Simulation summary

At the r2SCANh level, perovskite YTiO3 (Pnma) shows a ΔH_f of -3.59 eV/atom.
According to SCAN, half-Heusler yttrium platinum antimonide has a ΔH_f of -1.47 eV/atom.
At the BLYP level, monoclinic KClO3 (P21/m) shows a ΔH_f of -0.65 eV/atom. Measurements on it find a formation enthalpy of -397.7 kJ/mol (298.15 K, National Bureau of Standards evaluation of thermochemical measurements).
At the DFT-LDA level, monoclinic K2Sn2S5 (C2/c, No. 15) shows a ΔH_f of -0.81 eV/atom.
At the PET-OMATPES (a learned potential that was trained on r2SCAN), at its own relaxed structure and not DFT's level, monoclinic sodium octaborate (P21/c, No. 14) shows a ΔH_f of -2.55 eV/atom. In experiments on Na2B8O13 (P21/c), the formation enthalpy is -5902.8 kJ/mol (298 K).
According to MS2, AuTeI (P21/c) has a ΔH_f of -0.11 eV/atom.
At the revPBE level, orthorhombic samarium scandium oxide (Pnma, No. 62) shows a ΔH_f of -3.32 eV/atom.
At the r2SCAN+D4 level, tetragonal Sc2Co (I4/mcm, No. 140) shows a ΔH_f of -0.13 eV/atom. When it is measured, the formation enthalpy is -80.2 kJ/mol (give or take 0.02, by direct synthesis calorimetry).
At the r2SCAN+D4 level, Tl4Nb2S11 (P-1) shows a ΔH_f of -0.68 eV/atom.
According to DFT (PBEsol), K4Si23 (Pm-3n) has a ΔH_f of -0.06 eV/atom.
At the r2SCAN+rVV10 level, orthorhombic CsPbI2Br (Pnma, No. 62) shows a ΔH_f of -1.27 eV/atom.
According to rev-vdW-DF2, Rb2In2(Te4O10)(TeO3)2 (P-1) has a ΔH_f of -1.37 eV/atom.
At the revPBE+D3 level, orthorhombic Cs4Ge(P2Se6)2 (Pca21, No. 29) shows a ΔH_f of -0.53 eV/atom.
According to revPBE, hexagonal iron(III) selenite (P63/m, No. 176) has a ΔH_f of -0.80 eV/atom. In the lab, Fe2(SeO3)3 (phase not stated) shows a formation enthalpy of -1706.2 kJ/mol, or -1.2631 eV/atom (298 K).
According to HSE06 hybrid DFT, K2Mo3O10 (C2/c) has a ΔH_f of -2.04 eV/atom.
At the PET-OMATPES (a learned potential that was trained on r2SCAN), at its own relaxed structure and not DFT's level, beta-cesium sulphate shows a ΔH_f of -2.03 eV/atom. Experimentally, it has a formation enthalpy of -349.8 kcal/mol (298 K).
At the RPBE level, Cs2MgGe3Se8 (P212121) (remark: it relaxed far from the starting structure) shows a ΔH_f of -0.72 eV/atom.
According to BEEF-vdW, L21 Ni2MnIn has a ΔH_f of -0.13 eV/atom. As measured, it has a formation enthalpy of -97.99 kJ/mol (298 K, direct reaction calorimetry).
At the rev-vdW-DF2 level, hexagonal titanium carbosilicide (P63/mmc, No. 194) shows a ΔH_f of -0.91 eV/atom.
According to r2SCAN+D3, monoclinic TlAsS2 (P21/c, No. 14) has a ΔH_f of -0.33 eV/atom.
According to r2SCAN+rVV10, corrected for spin-orbit coupling, monoclinic HfO2 (P21/c) has a ΔH_f of -3.86 eV/atom. Measurements on it find a formation enthalpy of -1145 kJ/mol, or -3.956 eV/atom (monoclinic).
At the revPBE level, HgCr2S4 (Fd-3m) shows a ΔH_f of -0.52 eV/atom.
At the DFT (PBEsol) level, tetradymite-type Sb2Te2Se (R-3m) shows a ΔH_f of -0.18 eV/atom.
At the PET-OMATPES (a learned potential that was trained on r2SCAN), at its own relaxed structure and not DFT's level, rock-salt caesium hydride (Fm-3m, No. 225) shows a ΔH_f of -0.27 eV/atom. As measured, it has a formation enthalpy of -50 kJ/mol, or -0.259 eV/atom (cubic).
According to revPBE, ScCl3 (R-3) (remark: it relaxed far from the starting structure) has a ΔH_f of -2.10 eV/atom. In experiments on it, the formation enthalpy is -930 kJ/mol (298 K, thermochemical tables).
According to r2SCAN meta-GGA, dimorphite (tetraarsenic trisulfide) has a ΔH_f of -0.14 eV/atom.
At the revPBE level, tetragonal vanadyl molybdate (P4/n, No. 85) shows a ΔH_f of -2.06 eV/atom.
At the r2SCAN0 level, orthorhombic antimony selenide iodide (Pnma, No. 62) shows a ΔH_f of -0.36 eV/atom. As measured, it has a formation enthalpy of -77.31 kJ/mol, or -0.2671 eV/atom (powder, 298 K, electromotive force).
At the PBE0 level, CsIO3 (R3m) shows a ΔH_f of -0.88 eV/atom. In the lab, CsIO3 (phase not stated) shows a formation enthalpy of -526.3 kJ/mol, or -1.091 eV/atom (298 K).
According to vdW-DF-cx, orthorhombic Ba3GeS5 (Pnma, No. 62) has a ΔH_f of -1.73 eV/atom.
According to r2SCAN meta-GGA, MoPt2-type VPt2 has a ΔH_f of -0.62 eV/atom. Experimentally, it has a formation enthalpy of -111.6 kJ/mol, or -0.3856 eV/atom (direct synthesis calorimetry at 1473 K).
According to vdW-DF2, ZrGeTe4 (Cmc21) has a ΔH_f of -0.47 eV/atom.